First-principles data

At the r2SCAN0 level, Cd2SSe in P3m1 (-2.4% biaxial strain in the (0001) plane) shows a computed largest Eg near the Fermi energy of 2.493 eV and a computed E_gap (HOMO-LUMO) of 2.493 eV.
According to GFN1-xTB (tight binding), As substituting for S (site 4 of 4) in MoSSe in Cm (1 in 8) has a computed largest Eg near the Fermi energy of 0.669 eV and a computed E_gap (HOMO-LUMO) of 0.000 eV. Measurements on MoSSe (P3m1) find a band gap of 1.96 eV (film, 1 layer, 13 K, scanning tunnelling spectroscopy).
At the HSE06@PBE level, neutral Si_C (site 1 of 2) in 4H-carborundum in P63mc (32-site supercell) shows a computed largest Eg near the Fermi energy of 1.321 eV and a computed E_gap (HOMO-LUMO) of 1.321 eV. When undoped SiC (4H, P63mc) is measured, the band gap is 3.2 eV (300 K).
At the BLYP level, ferroelectric lithium metatantalate in R3c shows a computed largest Eg near the Fermi energy of 3.563 eV and a computed E_gap (HOMO-LUMO) of 3.563 eV. In the lab, LiTaO3 (R3c) shows a band gap of 4.7 eV.
According to MS2, antifluorite Na2S in Fm-3m has a computed largest Eg near the Fermi energy of 3.054 eV and a computed E_gap (HOMO-LUMO) of 3.054 eV.
According to DFT (PBE), neutral V_O (site 1 of 5) in a sheet of niobia (Nb2O5) (28-site supercell) has a computed largest Eg near the Fermi energy of 2.150 eV and a computed E_gap (HOMO-LUMO) of 0.245 eV.
At the vdW-DF-C09 level, Sn_As in anti-K2NiF4-type Ca4As2O (10% Sn-doped) (remark: doubtful: the moment doesn't fit the electron count, so bands are partly filled on this k-mesh) shows a computed largest Eg near the Fermi energy of 0.786 eV and a computed E_gap (HOMO-LUMO) of 0.000 eV.
At the r2SCAN+D3(BJ) level, Ti substituting for Ga in Ga2AlN3 in Imm2 (1 in 10) shows a computed largest Eg near the Fermi energy of 3.193 eV and a computed E_gap (HOMO-LUMO) of 0.000 eV. Experiment gives Ga2AlN3 (alloy, P63mc) a band gap of 4.09 eV (film, photoluminescence peak).
According to HSE06 hybrid DFT, a sheet of PtS2 (under +2% of biaxial strain in its plane) has a computed largest Eg near the Fermi energy of 2.578 eV and a computed E_gap (HOMO-LUMO) of 2.578 eV.
According to HSE06@PBE, lithium hexafluorophosphate (LiPF6) in R-3 (at a (0001) biaxial strain of +3%, indices referred to the ordered structure's axes) has a computed largest Eg near the Fermi energy of 9.893 eV and a computed E_gap (HOMO-LUMO) of 9.893 eV.
According to HSE06@PBE, Ba substituting for Sr in Sr6GaN5 in P63/mcm (1 in 12) (remark: doubtful) has a computed largest Eg near the Fermi energy of 1.198 eV.
According to HSE06@PBE, Pb_Ba (20-fold site) in orthorhombic dibarium silicate (site fraction 1/8) has a computed largest Eg near the Fermi energy of 5.571 eV and a computed E_gap (HOMO-LUMO) of 5.571 eV.
At the HSE06 hybrid DFT level, neutral V_Zn in Zn2GaAl3O8 in R-3m (28-site supercell) shows a computed largest Eg near the Fermi energy of 3.614 eV, a computed E_gap (HOMO-LUMO) of 0.336 eV, a M_tot per cell of 2 μ_B and a largest local magnetic moment (spin contribution) of 0.493 μ_B.
At the BLYP level, Mn2ZrTiO6 in R3 shows a computed largest Eg near the Fermi energy of 1.396 eV and a computed E_gap (HOMO-LUMO) of 1.396 eV.
At the HSE06 hybrid DFT level, Sb_W (next to 6 Se) in a sheet of W4Se7S (25% Sb-doped) (remark: doubtful) shows a computed largest Eg near the Fermi energy of 0.437 eV, a M_tot per cell of 1 μ_B and a largest local magnetic moment (spin contribution) of 0.257 μ_B.
At the DFT-LDA level, Sn_P (site 1 of 2) in Al3InGa2P3As3 in Cm (site fraction 1/9) shows a computed largest Eg near the Fermi energy of 0.945 eV and a computed E_gap (HOMO-LUMO) of 0.000 eV.
At the DFT-LDA level, neutral H_i in LiSi2N3 in Cmc21 (36-site supercell) shows a computed largest Eg near the Fermi energy of 3.396 eV and a computed E_gap (HOMO-LUMO) of 0.434 eV. Experimentally, undoped LiSi2N3 (Cmc21) has an optical gap of 6.4 eV (the energy of exciton creation, at an unstated temperature, by diffuse reflectance).
According to SCAN, HfNb8N9 in C2 (pair in the middle configuration) has a computed largest Eg near the Fermi energy of 0.508 eV and a computed E_gap (HOMO-LUMO) of 0.000 eV.
At the DFT (PBE) level, V substituting for W (next to 6 S) in W2S3Se in P3m1 (12.5% V) shows a computed largest Eg near the Fermi energy of 0.683 eV and a computed E_gap (HOMO-LUMO) of 0.000 eV.
At the r2SCAN meta-GGA level, a neutral Si vacancy (next to 3 Ge and 1 Si) in GeSi3 in R3m (under +1% of biaxial strain in the (0001) plane ({111} on the underlying cubic axes), 52-atom cell) shows a computed largest Eg near the Fermi energy of 0.270 eV and a computed E_gap (HOMO-LUMO) of 0.000 eV.
According to HSE06@PBE, a neutral Ge-on-Si antisite in GeSiO4 in P-421m (24-atom cell) has a computed largest Eg near the Fermi energy of 4.896 eV and a computed E_gap (HOMO-LUMO) of 4.896 eV.
At the r2SCAN0 level, rutile (titanium(IV) oxide) shows a computed largest Eg near the Fermi energy of 4.419 eV and a computed E_gap (HOMO-LUMO) of 4.419 eV. As measured, it has a band gap of 3.1 eV (rutile).
At the optB88-vdW level, TiSiO4 in C2 shows a computed largest Eg near the Fermi energy of 3.730 eV and a computed E_gap (HOMO-LUMO) of 3.730 eV.
At the HSE06@PBE level, Al2InGaO6 in R3 shows a computed largest Eg near the Fermi energy of 4.854 eV and a computed E_gap (HOMO-LUMO) of 4.854 eV.
According to rSCAN, willemite-II Si3N4 in I-43d has a computed largest Eg near the Fermi energy of 4.614 eV and a computed E_gap (HOMO-LUMO) of 4.614 eV. Experiment gives Si3N4 (amorphous) a band gap of 5.0 eV (approximate value).
According to HSE06@PBE, a neutral Al-on-Cl antisite in AlCl3 in R-3c (32-atom cell) has a computed largest Eg near the Fermi energy of 2.730 eV and a computed E_gap (HOMO-LUMO) of 2.730 eV.
At the PBE0@PBE level, neutral V_Se (site 1 of 3) in beta-gallium sesquiselenide (30-site supercell) shows a computed largest Eg near the Fermi energy of 3.009 eV and a computed E_gap (HOMO-LUMO) of 3.009 eV. Measurements on undoped Ga2Se3 (β, Cc) find a band gap of 1.96 eV (300 K, indirect, electroabsorption).
At the LAK level, a neutral Cr-on-Cu antisite in CuCrO2 in C2/m (32-atom cell) shows a computed largest Eg near the Fermi energy of 1.092 eV and a computed E_gap (HOMO-LUMO) of 1.092 eV. In the lab, undoped CuCrO2 (R-3m) shows a band gap of 3.2 eV.
According to HSE06 hybrid DFT, Cd_Zn in ZnN2H4Se in P21 (site fraction 1/4) has a computed largest Eg near the Fermi energy of 3.408 eV and a computed E_gap (HOMO-LUMO) of 3.408 eV.
At the AM05 level, Au2O3 in Fdd2 shows a computed largest Eg near the Fermi energy of 0.875 eV and a computed E_gap (HOMO-LUMO) of 0.875 eV.
According to MS2, Bi_Cd (site 8 of 8) in Cd8S5Se3 in Pm (site fraction 1/16) has a computed largest Eg near the Fermi energy of 1.384 eV and a computed E_gap (HOMO-LUMO) of 0.000 eV.
At the DFT (PBEsol) level, Ga2S2Se in Cc shows a computed largest Eg near the Fermi energy of 1.077 eV and a computed E_gap (HOMO-LUMO) of 1.077 eV.